Calculated properties

At the GGA-PBEsol level, HfMoN2 (P-6m2) shows a bulk modulus B of 314 GPa.

At the PET-OMat-S (machine-learned potential) level, TiGe (F-43m) shows a cell volume per atom of 25 Å³ per atom.

According to GGA-PBE, SiGe (Pmna) (+3% shear strain between [100] and [010]) has a min. optical phonon freq. at Γ (imag. as negative) of 72.15 1/cm.

At the GGA-PBEsol level, Al3BN4 (P-43m) (under biaxial strain of +3.6% in the (001) plane) shows a CBM effective mass of 0.51 m₀.

According to PET-MAD-S 1.6+D3(BJ) (machine-learned potential), BiSb3Se2Te4 (R3m) (under biaxial strain of +1% in the (0001) plane) has a ΔE vs. the undeformed cell of 1.283 meV per atom and an average in-plane stress (tensile positive) of 0.649 GPa.

At the LAK level, PtGe4Se2Te3 (Cm) shows a theoretical bandgap energy of 0.0 eV.

At the LAK level, L21 MnRu2Si (remark: not the ground state; doubtful: it includes the strain energy of another functional's geometry) shows a formation energy per atom of -0.5 eV atom⁻¹.

At the vdW-DF level, rutile PtO2 (P4_2/mnm) shows a cell volume per atom of 12 Å³ per atom.

According to PET-OMat-S+D3(BJ) (machine-learned potential), ordered GaTe0.25Se0.75 (P3m1) has a formation energy per atom of -0.5 eV atom⁻¹.

According to HSE, Ga2AlAs3 (P3m1) (under biaxial strain of -2.4% in the (10-10) plane) has a theoretical minimum direct band gap of 1.421 eV.

At the rSCAN level, Ta3Mn3Al2 (R3m) (remark: doubtful: it includes the strain energy of another functional's geometry) shows a formation energy per atom of -0.1 eV atom⁻¹.

According to PBE0@PBE, In2GeSnO7 (Cm) has a theoretical bandgap energy of 3.8 eV.

Experiment gives unstrained TiN (Fm-3m) a volume of 9.51 Å³/atom (diffraction). At the GFN1-xTB (tight binding) level, TiN (ε_[111] = -3.6%, uniaxial) shows a cell volume per atom of 9 Å³ per atom.

According to PBE+D3(BJ), TaMoSe4 (P-3m1) has an electronic DOS in a window of about ±0.4 eV centered on the Fermi energy of 0.353 states/eV per atom.

At the GGA-PBE level, ordered Hf0.75Ti0.25O2 (Cmmm) shows a formation energy per atom of -3.2 eV atom⁻¹.

At the PBE+U level, EuRe2AlC (Cmcm) shows a net spin moment of 1.4 μB/atom.

According to PBE+D3(BJ), BiAlO3 (R3m) has a cell volume per atom of 13 Å³ per atom.

At the GGA-PBEsol level, Pb6SSe3Te2 (Pm) (ε_[001] = +3%, uniaxial) shows a distance from Se to its farthest first-shell neighbor of 3.138 angstrom and a mean lateral strain ε_lat of -1.003 %.

At the MACE-MPA-0 (machine-learned potential) level, η-AuSn4 (Ccce) (under biaxial strain of -0.5% in the (001) plane) shows a ΔE vs. the undeformed cell of 0.277 meV per atom and an average in-plane stress (tensile positive) of -0.345 GPa.

According to rigid-ion Morse (force field), SrTiO3 (R3m) (remark: doubtful) has a min. optical phonon freq. at Γ (imag. as negative) of 169.7 1/cm.

According to GGA-PBE, PbCdTe2 (P-4m2) has a min. optical phonon freq. at Γ (imag. as negative) of 23.32 1/cm.

According to rev-vdW-DF2, MnP-type FeAs (Pnma) has a net spin moment of 0.0 μB/atom.

According to GGA-PBEsol, CdSnSSe (Pmm2) (remark: doubtful: it includes the strain energy of another functional's geometry) has a formation energy per atom of -0.4 eV atom⁻¹.

At the r²SCAN level, RbMnBO3 (P213) shows a highest spin moment of any atom of 4.540 μ_B.

According to GGA-PBE, Nb2C (P-3m1) (under biaxial strain of +2.4% in the (0001) plane) has a min. optical phonon freq. at Γ (imag. as negative) of 140.2 1/cm.

According to GGA-PBEsol, FeCo2Ni (Pmm2) has an electronic DOS in a window of about ±0.2 eV centered on the Fermi energy of 0.945 states/eV per atom, an average electron speed at the Fermi level of 2.574 10⁵ m/s, an electron spin polarization in an energy window around E_F of -57.95 % and a highest spin moment of any atom of 2.378 μ_B.

At the GGA-PBE level, ordered CoPtSi0.5Ge0.5 (P-6m2) (remark: doubtful: it includes the strain energy of another functional's geometry) shows a formation energy per atom of -0.2 eV atom⁻¹.

At the PBE+SOC level, Lu4PtAuAg2 (R-3m) shows an electronic DOS in a window of about ±0.2 eV centered on the Fermi energy of 0.531 states/eV per atom.

According to GGA-PBEsol, an isolated sheet of HfVSe4 (+0.5% uniaxial strain along the shortest lattice vector) has a lattice parameter a of 3.531 angstrom, a lattice parameter b of 6.097 angstrom, an average nearest-neighbour interatomic distance of 2.541 angstrom, a thickness between the outermost atoms of 3.221 angstrom, a shortest Hf–neighbor distance in the first coordination shell of 2.628 angstrom and a distance from Hf to its farthest first-shell neighbor of 2.628 angstrom.

At the GGA-PBE level, ordered Cd0.2Zn0.8S0.2Se0.8 (Imm2) (sheared by +2.4% between the [001] and [100] axes) shows a theoretical bandgap energy of 1.2 eV.

At the GGA-PBE level, Ca2AlBiO6 (Fm-3m) (at 6 GPa) (remark: doubtful) shows a m_h* (harmonic average over directions) of 0.978 m₀.

At the SevenNet-l3i5 (machine-learned potential) level, NbW3 (Fm-3m) shows an aggregate compressional wave velocity V_P of 5.017 km/s, a polycrystalline transverse sound velocity of 2.132 km/s and a Debye temperature Θ_D from the average sound velocity of 280.8 K.